Calculated properties

[LAK] C54-TiSi2: unit-cell parameter a = 4.795 Å, b lattice parameter = 8.244 Å, c = 8.551 Å; vs observed: a = 4.8, b = 8.27, c = 8.55 Å (quoted from Rosenkranz and Frommeyer, on the paper's own axes)
[PBE+D3] corundum-type Ti2O3 (R-3c): elastic stiffness constant C33 = 317 GPa, elastic stiffness constant C44 = 95.1 GPa, elastic stiffness constant C66 = 86.9 GPa
[TASK] Ag5CsTe3 (#136), based on the r²SCAN-rVV10 crystal structure: computed band gap = 0.53 eV
[r2SCAN+rVV10] monazite-type VLaO4 (remark: the highest polar mode's): TO phonon wavenumber at the Brillouin zone centre = 889 1/cm
[hybrid DFT (HSE06)] scheelite-type WPbO4: enthalpy of formation = -1.90 eV per atom; vs observed: formation enthalpy = -268.1 kcal/mol (stolzite)
[DFT-PBE] CuSO4 (Pnma): enthalpy of formation = -1.03 eV per atom; vs observed: formation enthalpy = -771.4 kJ/mol (orthorhombic)
[BLYP] LiYF4 (I41/a): maximum phonon frequency at Γ with the non-analytical term correction = 543 1/cm
[vdW-DF2] Hg6Cs2S7 (#102): mean atomic volume = 31.6 Å³/atom; vs observed: volume = 27.62 Å³/atom (215 K, diffraction)
[PBE+D3] Ru2USi2 (#139) (remark: in its own antiferromagnetic order): magnetic moment = 0.00 μB/atom
[revPBE] pyrite-type PtSb2 (#205): unit-cell parameter a = 6.584 Å; vs observed: a = 6.43 Å (powder X-ray diffraction with silicon standard)
[HSEsol] wurtzite CdS: mean atomic volume = 24.6 Å³/atom; vs observed: volume = 25.12 Å³/atom (diffraction)
[PBE+D3] cubic BaSnO3 (Pm-3m): elastic stiffness constant C33 = 267 GPa, elastic stiffness constant C44 = 92.7 GPa, elastic stiffness constant C66 = 92.7 GPa
[vdW-DF3-opt2] α-W2ZrO8: orientation-averaged shear modulus G = 30.0 GPa, isotropic Young's modulus = 81.4 GPa, aggregate Poisson's ratio = 0.357, elastic stiffness constant C11 = 146 GPa, elastic stiffness constant C12 = 69.2 GPa, elastic stiffness constant C13 = 69.2 GPa; vs observed: C11 = 161.8 GPa (0 K, resonant ultrasound), C12 = 75.5 GPa (0 K, resonant ultrasound)
[DFT (LDA)] UB4 (#127): magnetic moment = 0.00 μB/atom
[optB86b-vdW] AlB2-type MnB2 (remark: in its own antiferromagnetic order): magnetic moment = 0.00 μB/atom; vs observed: saturation moment per atom = 0.0833 μB (AlB2 type, bulk magnetic measurements)
[BEEF-vdW, with its ensemble's spread] L21 GaHfNi2: enthalpy of formation = -0.54 eV per atom
[BEEF-vdW] Cr (#229): longitudinal sound speed = 6.70 km s⁻¹, shear sound velocity = 4.17 km s⁻¹, Debye temperature (ΘD) = 591 K; vs observed: longitudinal speed of sound = 6622 m/s, or 6.622 km/s (bcc, polycrystal), transverse speed of sound = 4.01 km/s, Debye temperature = 630 K (compiled low-temperature limit)
[DFT-PBE] AlV2C MAX phase (#194): longitudinal sound speed = 8.47 km s⁻¹, shear sound velocity = 5.22 km s⁻¹, Debye temperature (ΘD) = 748 K; vs observed: longitudinal speed of sound = 7.989 km/s (polycrystal, ultrasonic speeds of sound), transverse speed of sound = 4.91 km/s (by ultrasonic pulse echo, on a polycrystal), Debye temperature = 681 K (211 MAX phase, calorimetric)
[HSEsol] Al2MgO4 spinel: computed band gap = 7.26 eV
[vdW-DF-cx] α-MnS (remark: in its own antiferromagnetic order): magnetic moment = 0.00 μB/atom
[G₀W₀@r2SCAN] Ba4B11O20F (#36), r2SCAN-optimized structure: computed band gap = 8.02 eV
[MS2] cubic Laves phase Al2La (#227): unit-cell parameter a = 8.078 Å; vs observed: a = 8.13 Å (MgCu2 type)
[hybrid DFT (HSE06)] defect stannite In2HgTe4, based on the r²SCAN-rVV10 crystal structure: computed band gap = 1.16 eV; vs observed: band gap = 0.9 eV (defect stannite, single crystal, 300 K, direct, E perpendicular to c, electroreflectance)
[DFT (LDA)] cubic Laves phase Cr2Nb: unit-cell parameter a = 6.815 Å; vs observed: a = 6.974 Å (diffraction)